Computed values

Q: What does PBE0 give for C15 TaCo2 (Fd-3m)?
A: The enthalpy of formation is 0.0 eV per atom.

Q: What does GGA-PBEsol give for Fe₃Y (R3̄m)?
A: The spin magnetic moment of Y is 0.23 Bohr magnetons and the spin magnetic moment of Fe is 1.96 Bohr magnetons.
In the lab, it shows an ordered moment of 1.77 μB (polycrystal, for Fe, 2 K, mean over Fe sites).

Task: estimate the r2SCANh result for orthorhombic samarium orthoaluminate (remark: 4f levels left out).
Answer: theoretical energy gap 6.0 eV

Q: What does rVV10 give for Cd2SiO4 (Fddd)?
A: The polycrystalline shear modulus G is 40.3 GPa, the E (polycrystalline average) is 108 GPa, the Poisson coefficient ν in the isotropic approximation is 0.347, the c11 is 180 GPa, the c12 is 65.8 GPa and the c13 is 125 GPa.

Task: estimate the LDA result for Au₂Zr (I4/mmm).
Answer: atomic volume 18 Å^3/atom

Task: estimate the optB88-vdW result for lanthanum hexaboride (LaB₆) (Pm3̄m).
Answer: c33 468 GPa, c44 91.2 GPa and c66 91.2 GPa
In the lab, it shows a C44 of 84 GPa (single crystal, 200 K, ultrasonic).

Task: estimate the MACE-MPA-0 (a learned potential that was trained on PBE), at its own relaxed structure and not DFT's result for α-Bi2O3 (P21/c).
Answer: atomic volume 17 Å^3/atom
Experiment gives it a volume of 16.51 Å³/atom (diffraction).

Task: estimate the BLYP result for B3 aluminium arsenide.
Answer: longitudinal wave velocity v_l 5.75 km/s, transverse sound velocity v_t 3.45 km/s and θ_Debye 390 K
Experiment gives it a longitudinal speed of sound of 5.7 km/s (approximate, derived from GaAs/AlAs superlattice line frequencies with elastic model, along growth axis, Raman folded acoustic phonons) and a Debye temperature of 417 K (sphalerite).